{"formula": "α-tungsten(110) surface", "case": "t_film = 11.2 Å", "measured": "W (Im-3m): mean surface energy 2.8 J/m² (crystal-vapor)", "xc": "PET-MAD-S 1.6 (machine-learned potential)", "surface energy [J/m^2]": 3.52}
{"formula": "Hf5WMo2N8", "sg": "Pm", "xc": "DFT-LDA", "atomic volume [Å³/atom]": 10.7}
{"formula": "Fe3CoPtNi", "sg": "Amm2", "case": "(010) surface, 5.6 Å film", "xc": "DFT (r2SCAN)", "net spin moment [μB per atom]": 2.05}
{"formula": "Sc₂GeHfO₇", "sg": "Cm", "xc": "DFT (PBEsol)", "atomic volume [Å³/atom]": 13.4}
{"formula": "ReMgSr₂O₆", "sg": "Fm3̄m", "xc": "DFT (PBE)", "remark": "doubtful", "electronic density of states near the Fermi level (within about 0.4 eV) [states/eV per atom]": 0.321, "near-EF spin polarization [%]": 58.66}
{"formula": "3R-tungsten disulfide", "case": "isolated sheet, 4-layer-thick film", "xc": "HSE06@PBE", "remark": "doubtful", "conduction band minimum below the vacuum level [eV]": 3.58}
{"formula": "gallium phosphide(112̄0) surface", "sg": "R3̄m", "case": "t_film = 5.8 Å", "measured": "bulk GaP (sphalerite, F-43m): band gap 2.24 eV (298 K)", "xc": "PBE0@PBE", "calculated band-gap energy [eV]": 1.37}
{"formula": "Zn₂CdS₂Se", "sg": "I4̄m2", "xc": "DFT (r2SCAN)", "calculated band-gap energy [eV]": 1.82}
{"formula": "cerussite (lead carbonate)", "case": "(010) facet, t_film = 5.2 Å", "measured": "bulk PbCO3 (Pnma): band gap 4.4 eV", "xc": "HSE06@PBE", "calculated min. direct gap [eV]": 5.472}
{"formula": "trigonal tellurium(0001) surface", "sg": "P3₂21", "case": "t_film = 13.9 Å", "measured": "Te (P3121): work function 4.7 eV (contact potential)", "xc": "DFT (r2SCAN)", "workfunction [eV]": 4.63}
{"formula": "Ag₃Br₂I(110) surface", "sg": "I4/mmm", "case": "t_film = 11.6 Å", "xc": "DFT (PBEsol)", "average nearest-neighbor distance [Å]": 2.811, "distance between the top and bottom atomic planes of the slab [Å]": 9.364, "minimum nearest-neighbour distance [Å]": 2.758}
{"formula": "gamma-lithium aluminate", "xc": "DFT (PBE)", "calculated max. energy gap near EF [eV]": 4.620, "calculated energy gap between occupied and unoccupied states [eV]": 4.620}
{"formula": "rock-salt magnesium selenide", "sg": "Fm3̄m", "measured": "MgSe (zinc blende, F-43m): band gap 4.05 eV (300 K)", "xc": "hybrid DFT (HSE06)", "calculated band-gap energy [eV]": 2.61}
{"formula": "wurtzite AlN", "sg": "P63mc", "case": "(10-10) surface, 8.1 Å film", "measured": "AlN (wurtzite, P63mc): electron affinity 1.9 eV (298 K)", "xc": "PBE0@PBE", "conduction band minimum below the vacuum level [eV]": 2.46}
{"formula": "yttrium tantalate(100) surface", "sg": "I4̄m2", "case": "t_film = 4.0 Å", "xc": "revPBE", "surface energy [J/m^2]": 0.50}
{"formula": "wurtzite aluminum phosphide(112̄0) surface", "case": "t_film = 11.7 Å", "measured": "bulk AlP (F-43m): smallest direct gap 3.6 eV (298 K, at zone centre)", "xc": "DFT (PBE)", "calculated min. direct gap [eV]": 1.882}
{"formula": "Ti2Pt2AlP", "sg": "R3m", "case": "Au substituting for Pt (next to 1 Al, 3 P and 4 Ti), 1 in 8", "xc": "PET-OMat-S (machine-learned potential)", "energy of substitution [eV]": 1.62}
{"formula": "Ni₃Te₂(010) surface", "sg": "P2₁/m", "case": "t_film = 11.5 Å", "xc": "DFT (PBE)", "electronic density of states near the Fermi level (within about 0.2 eV) [states/eV per atom]": 0.931}
{"formula": "MnMgK₂F₆", "sg": "C2/m", "xc": "DFT (PBE)", "minimum nearest-neighbour distance [Å]": 2.003}
{"formula": "Zn₃Au₇Cu₂", "sg": "P6̄2m", "xc": "DFT-LDA", "atomic volume [Å³/atom]": 15.1}
{"formula": "ferroelectric orthorhombic zirconia(100) surface", "case": "t_film = 10.6 Å", "measured": "bulk ZrO2 (monoclinic, P21/c): smallest direct gap 5.3 eV (electron energy loss spectroscopy)", "xc": "AM05", "calculated min. direct gap [eV]": 3.685}
{"formula": "Sc₂YLaO₆", "sg": "Cm", "xc": "DFT (PBEsol)", "remark": "doubtful", "harmonic mean of the directional hole effective masses [m₀]": 2.132}
{"formula": "Ga₄CoTh", "sg": "Cmcm", "xc": "DFT (PBEsol)", "atomic volume [Å³/atom]": 17.3}
{"formula": "SnPb₄S₂Se₃(112̄0) surface", "sg": "R3̄m", "case": "t_film = 8.6 Å", "xc": "DFT (PBEsol)", "remark": "doubtful: it includes the strain energy of another functional's geometry", "surface energy [J/m^2]": 0.36}